Simulation summary

PBEsol run on YTiHfIr2 [I-4m2] finished: average volume per atom = 20.0 A^3/atom
r2SCAN run on Sc₄As₃S [No. 65], (001) biaxial strain, ε = -2% finished: average volume per atom = 19.3 A^3/atom
PBEsol run on SrNiSeO₆ [No. 149], under 2 GPa finished: average volume per atom = 12.1 A^3/atom
LDA run on SrMgPt₂Al [No. 119] finished: average volume per atom = 19.7 A^3/atom
HSE12 run on WFe3Si2 [P4/mmm], +0.75% uniaxial strain along [100] finished: average volume per atom = 10.8 A^3/atom
PBEsol run on Ba₂MgBi₂ [No. 36] finished: average volume per atom = 38.9 A^3/atom
PBEsol+D3(BJ) run on Ga2AlN3 [I-4m2], -2.25% biaxial strain in the (110) plane finished: average volume per atom = 10.8 A^3/atom
MACE-MPA-0 (machine-learned potential) run on Y₆PdPtAg₄ [No. 139] finished: average volume per atom = 23.4 A^3/atom
r2SCAN+SOC run on SrIr₂B₂N [No. 139], under 5 GPa finished: average volume per atom = 12.4 A^3/atom
LC-ωPBE run on LiInGeF₆ [No. 149] finished: average volume per atom = 15.9 A^3/atom
PBEsol run on Ta₃NbMo₃Pt [No. 47] finished: average volume per atom = 16.3 A^3/atom
MACE-MPA-0+D3(BJ) (machine-learned potential) run on LuSc3S3O4 [Amm2] finished: average volume per atom = 14.3 A^3/atom
r2SCAN+rVV10 run on TiNb₂Ru₃ [No. 123] finished: average volume per atom = 15.2 A^3/atom
PET-OMAD-S (machine-learned potential) run on InAl4P5 [R3m] finished: average volume per atom = 21.4 A^3/atom
HSE06 run on BaMg4Ga2Si [P4/mmm] finished: average volume per atom = 24.1 A^3/atom
PET-MAD-S 1.6 (machine-learned potential) run on Mg₂LaCdP₃ [No. 194] finished: average volume per atom = 24.0 A^3/atom
PET-OMat-S (machine-learned potential) run on Y₂Se₃ [No. 12] finished: average volume per atom = 29.1 A^3/atom
r2SCAN run on MnCr₂CuN [No. 123] finished: average volume per atom = 12.0 A^3/atom
HSE12+SOC run on HfScCu [No. 123] finished: average volume per atom = 19.4 A^3/atom
PBEsol run on Rb₃CdH₅ [No. 140], (001) biaxial strain, ε = +1.6% finished: average volume per atom = 21.0 A^3/atom
HSE06 run on Co₂NiAl₂ [No. 160] (remark: doubtful) finished: average volume per atom = 12.3 A^3/atom
r2SCAN run on W₂AlC [No. 194], (101̄0) biaxial strain, ε = -2.25% finished: average volume per atom = 12.8 A^3/atom
mBEEF run on ordered Ge₀.₅Si₀.₅C [No. 115], (001) biaxial strain, ε = +2% finished: average volume per atom = 11.2 A^3/atom
HSE12 run on Ir₅Ni [No. 123], (110) biaxial strain, ε = -2% finished: average volume per atom = 13.0 A^3/atom
vdW-DF-C09 run on AuO2F6 [P-1], at 4 GPa finished: average volume per atom = 11.3 A^3/atom; vs lab value: AuO2F6 (P-1) at ambient pressure: volume = 13.27 Å³/atom (diffraction)
PBEsol run on ScVSi [No. 129] finished: average volume per atom = 16.1 A^3/atom
Tersoff (force field) run on zinc-blende GaN [F-43m] finished: average volume per atom = 11.4 A^3/atom; vs lab value: GaN (P63mc): volume = 11.52 Å³/atom (diffraction)
PET-OMat-S (machine-learned potential) run on Sn4Te3Se [C2] finished: average volume per atom = 32.0 A^3/atom
MS2 run on alpha-FeSi₂, (001) biaxial strain, ε = -1.6% finished: average volume per atom = 12.0 A^3/atom; vs lab value: unstrained FeSi2 (P4/mmm): volume = 12.88 Å³/atom (diffraction)
r2SCAN run on Ba₂BN₂Br [No. 166] finished: average volume per atom = 25.5 A^3/atom
PET-OMat-S (machine-learned potential) run on Nb₂Mo₃ [No. 12] finished: average volume per atom = 16.7 A^3/atom
SevenNet-l3i5+D3(BJ) (machine-learned potential) run on Zn₂TiO₄ [No. 74] finished: average volume per atom = 11.0 A^3/atom; vs lab value: Zn2TiO4 (P4322): volume = 10.81 Å³/atom (diffraction)